First-principles data

| formula | symmetry | system | theory | remark | result | experiment |
|---|---|---|---|---|---|---|
| VReSTe3 | P3m1 | at 2 GPa | PBE+D3(BJ) | - | electronic DOS in a window of about ±0.2 eV centered on the Fermi energy 0.707 states/eV per atom | - |
| C3Si5 | P3m1 | - | PBE | - | enthalpy of formation 0.56 eV atom⁻¹ | - |
| AuPdSn2 | P-3m1 | - | PET-OMAD-S (machine-learned potential) | - | enthalpy of formation -0.40 eV atom⁻¹ | - |
| Sn4SSe3 | Pm | - | rev-vdW-DF2 | - | CBM effective mass 0.17 m₀ | - |
| ScSbSe2Te | R3m | - | PBE+D2 | - | theoretical band gap Eg 0.50 eV | - |
| InAuSb2 | R3m | - | rSCAN | - | theoretical band gap Eg 0.00 eV | - |
| LaIr3Ge2 | P6/mmm | uniaxial strain ∥ [1-100]: -1.5% | r²SCAN | without LO-TO splitting | maximum zone-center phonon frequency (no LO-TO splitting) 268 1/cm | - |
| BiF5 (bismuth pentafluoride) | P63/mmc | - | optB88-vdW | - | CBM effective mass 0.48 m₀ | - |
| CsNa7Ni2O6 | C2/m | - | r²SCAN | - | magnetic moment per atom 0.00 μB per atom | - |
| Ga2Al2P3As | Cm | uniaxial [001] strain of +1.5%, laterally clamped | PET-OMAD-S (machine-learned potential) | - | strain energy Es 1.942 meV/atom; uniaxial stress (tension positive) 1.992 GPa | - |
| LaFe3Si2 | P6/mmm | - | rSCAN | - | volume per atom 15.4 Å^3/atom | - |
| rutile (titania) | - | - | GFN1-xTB (tight binding) | - | theoretical minimum direct band gap 1.492 eV | smallest direct gap 3.2 eV (rutile) |
| YAl2N3 | Cmc21 | uniaxial strain ∥ [010]: +1% | PBE | - | hole effective mass mh* harmonically averaged over directions 1.341 m₀ | - |
| ferroelectric lithium tantalate | - | biaxial ε∥ = +3.6%, (0001) plane | PET-OMat-S (machine-learned potential) | - | volume per atom 11.4 Å^3/atom | unstrained LiTaO3 (R3c): volume 10.57 Å³/atom (293 K, diffraction) |
| AlAsO4 (aluminium arsenate) | I-4 | - | PBE0@PBE | - | theoretical minimum direct band gap 7.163 eV | - |
| Al4Sb3As | P-43m | - | PBE | - | compression modulus 53 GPa | - |